Calculated properties

compound	space group	case	method	volume [Å³ per atom]	experimental value
Ni5Sc	P6/mmm	-	GGA-PBE	12.9	volume = 12.34 Å³/atom (diffraction)
ZnTe (zinc telluride)	-	ε_[110] = -1.5%, uniaxial	r²SCAN	28.1	unstrained ZnTe (F-43m): volume = 28.22 Å³/atom (diffraction)
Cu2TiCo	Pmmm	-	MACE-MPA-0 (machine-learned potential)	12.8	-
InGaAl2N4	Cm	-	GGA-PBE	12.3	-
SnGeSi	Imm2	+0.8% biaxial strain parallel to (100)	GGA-PBE	26.8	-
ZnLiAsO4	I-4	-	PET-OMat-S (machine-learned potential)	13.4	-
Mo2TiHfSi8	Pm	-	SevenNet-l3i5 (machine-learned potential)	14.6	-
GeSi4C5	Cm	-	GGA-PBE	10.8	-
Hg3Cu7HfCa	Pm	-	GGA-PBE	17.3	-
VTi2HfO8	Cm	-	SevenNet-0+D3(BJ) (machine-learned potential)	12.6	-
ZrPtSi	F-43m	-	GGA-PBEsol	18.7	ZrPtSi (Pnma): volume = 16.17 Å³/atom (295 K, diffraction)
InGaSb2	P3m1	+2% biaxial strain in the (0001) plane	CHGNet 0.3.0 (machine-learned potential)	33.6	-
GeC	P63/mmc	-	rev-vdW-DF2	16.2	-
NbVCN	P4/mmm	+2.4% biaxial strain parallel to (001)	PET-OMAD-S (machine-learned potential)	10.1	-
ReScSr2O6	Fm-3m	+2.25% biaxial strain parallel to (001)	GGA-PBEsol	13.1	-
ZnCdS2	P3m1	-	Stillinger-Weber (force field)	22.1	-
SnZnBr6	R-3	-	GGA-PBEsol	27.3	-
In4PAs3	R3m	at 1 GPa	PBE+D3	27.9	-
alpha-quartz silicon(IV) oxide	-	-	GGA-PBEsol	12.9	volume = 13.03 Å³/atom (diffraction)
Zr2Ti3N5	C2/m	-2.4% uniaxial strain along [001]	SevenNet-l3i5 (machine-learned potential)	10.6	-
SiGe3	P-6m2	-	GGA-PBEsol	22.0	-
rhombohedral germanium(II) selenide	-	-	GGA-PBE	23.7	GeSe (Pnma): volume = 22.91 Å³/atom (diffraction)
Cd6S3Se2Te	Cm	ε_[100] = -1%, uniaxial	Stillinger-Weber (force field)	27.0	-
LiAuTa2	Pmmm	-	GGA-PBE	16.8	-